Simulation summary

According to PBEsol, SrSn2As2 (C2/m) has a mean atomic volume of 27.1 Å³/atom. Experimentally, SrSn2As2 (R3m) has a volume of 27.27 Å³/atom (diffraction).
At the LDA level, TlSbTeO6 (P312) shows a mean atomic volume of 15.8 Å³/atom.
According to MACE-MPA-0+D3(BJ) (machine-learned potential), CsPbInCl6 (P312) has a mean atomic volume of 36.9 Å³/atom.
According to LDA, CsClF (I4/mmm) has a mean atomic volume of 25.8 Å³/atom.
At the PET-OMat-S (machine-learned potential) level, Cu3Au-type MnNi3 (+1% uniaxial deformation along [001]) shows a mean atomic volume of 11.3 Å³/atom. Measurements on unstrained MnNi3 (Pm-3m) find a volume of 11.60 Å³/atom (diffraction).
At the r²SCAN level, Ag2CdGeTe2Se2 (C2) (+0.75% biaxial strain in the (100) plane) shows a mean atomic volume of 29.3 Å³/atom.
At the HSE06 level, CdHgZn3S5 (R3m) shows a mean atomic volume of 22.2 Å³/atom.
According to HSE06, Ni2AgCuIn2 (P3m1) (under biaxial strain of -3% in the (11-20) plane) has a mean atomic volume of 14.8 Å³/atom.